{"formula": "Ge₄SSeTe₂", "sg": "Pm", "xc": "optB88-vdW", "average volume per atom [Å^3/atom]": 27.2}
{"formula": "tin zinc sulfide SnZnS₂", "sg": "P6̄m2", "xc": "DFT-LDA", "average volume per atom [Å^3/atom]": 25.2}
{"formula": "lutetium yttrium aluminum oxide LuYAl₂O₆", "sg": "P4/mmm", "xc": "DFT (PBE)", "average volume per atom [Å^3/atom]": 10.0}
{"formula": "wurtzite GaAs", "case": "-3% biaxial strain in the (0001) plane", "lab value": "unstrained GaAs (F-43m): volume = 22.59 Å³/atom (diffraction)", "xc": "PBEsol+D3", "average volume per atom [Å^3/atom]": 21.6}